barium metatantalate (space group No. 123) | LDA | volume per atom 13.7 Å³ per atom
Ga₄AlN₂As₃ (space group No. 160) | r²SCAN | volume per atom 17.9 Å³ per atom
BaFe₂PAs (space group No. 107), uniaxially strained by -0.75% along [100] | HSE06 | volume per atom 18.2 Å³ per atom
AlPd₃ (space group No. 221) | PET-OMat-S (machine-learned potential) | volume per atom 14.9 Å³ per atom
GeSi3 (space group R-3), -0.5% uniaxial strain along [0001] | PBEsol | volume per atom 18.5 Å³ per atom
chalcopyrite magnesium silicon arsenide, (110)-plane biaxial strain: -2% | PET-OMat-S+D3(BJ) (machine-learned potential) | volume per atom 22.7 Å³ per atom
L10 PtMn, (110)-plane biaxial strain: +2.25% | PBEsol | volume per atom 14.2 Å³ per atom; vs experiment: unstrained PtMn (P4/mmm): volume = 14.66 Å³/atom (diffraction)
body-centered cubic gold | r²SCAN | volume per atom 17.6 Å³ per atom; vs experiment: Au (Fm-3m): volume = 16.88 Å³/atom (293 K, diffraction)
Fr₂NbSeI₅ (space group No. 107) | r²SCAN | volume per atom 44.2 Å³ per atom
GaAl₃N₂As₂ (space group No. 8) | HSE06 | volume per atom 15.7 Å³ per atom
CdHgSe₂ (space group No. 8), (001)-plane biaxial strain: +1.5% | Stillinger-Weber (force field) | volume per atom 28.4 Å³ per atom
LiY2AuO2Te2 (space group P-4m2), +2.4% uniaxial strain along [100] | LDA | volume per atom 18.8 Å³ per atom